Computed values

| crystal | space group | case | experiment | functional | incompressibility [GPa] |
|---|---|---|---|---|---|
| wurtzite boron phosphide | - | - | BP (F-43m): bulk modulus = 173 GPa | CHGNet 0.3.0 (machine-learned potential) | 152 |
| TaSi4Ge5 | I-4m2 | - | - | SevenNet-0 (machine-learned potential) | 90 |
| NbMoCSi | R3m | - | - | PET-MAD-S 1.6 (machine-learned potential) | 220 |
| GaN | R-3m | - | GaN (P63mc): bulk modulus = 204 GPa (300 K) | GGA-PBEsol | 151 |
| ordered In$_{0.25}$Ga$_{0.75}$BO$_3$ | R32 | - | - | MACE-MPA-0 (machine-learned potential) | 169 |
| ordered Sc$_{0.5}$Ga$_{0.5}$N | P3m1 | on the lattice of ScAlN2 | - | GGA-PBE | 176 |
| Mg$_3$AlGaO$_6$ | R3m | - | - | SevenNet-l3i5 (machine-learned potential) | 150 |
| MnRhAsBi | P3m1 | - | - | PET-OMat-S (machine-learned potential) | 73 |
| RuMnPtNi | Pmmm | - | - | SevenNet-0 (machine-learned potential) | 198 |
| TiMoCN | R3m | - | - | PET-OMat-S (machine-learned potential) | 272 |
| InGaSe$_3$ | P6$_3$/mmc | - | - | r²SCAN | 64 |
| bismuth telluride | R$\bar{3}$m | - | bulk modulus = 32.5 GPa (alpha, rhombohedral tetradymite) | PET-OMat-S+D3(BJ) (machine-learned potential) | 41 |
| MgZnTe2 | R3m | - | - | PET-OMAD-S (machine-learned potential) | 40 |
| ordered Si$_{0.5}$Ge$_{0.5}$ | P6$_3$/mmc | - | - | GGA-PBEsol | 82 |
| γ-germanium nitride | Fd$\bar{3}$m | - | bulk modulus = 296 GPa (γ) | GGA-PBE | 212 |
| löllingite (iron diarsenide) | - | on the lattice of RuAs2 | - | LDA | 89 |
| Zr$_3$Ag$_4$Ge$_2$ | P$\bar{6}$2m | - | - | PET-OMat-S (machine-learned potential) | 114 |
| ScInGa$_2$O$_6$ | P3m1 | - | - | SevenNet-0 (machine-learned potential) | 165 |
| zinc selenide | - | - | bulk modulus = 59.5 GPa | r²SCAN+D4 | 67 |
| Cu$_2$Co$_5$Ni | P4/mmm | - | - | EAM (force field) | 161 |
| ordered Ta$_{0.5}$Nb$_{0.5}$P | Imm2 | - | - | GGA-PBEsol | 212 |
| copper | - | - | bulk modulus = 138 GPa (fcc) | GGA-PBEsol | 177 |
| MgTaO$_3$ | Pm$\bar{3}$m | - | - | GGA-PBE | 195 |
| palladium | - | - | bulk modulus = 193 GPa (compressibility) | GGA-PBEsol | 206 |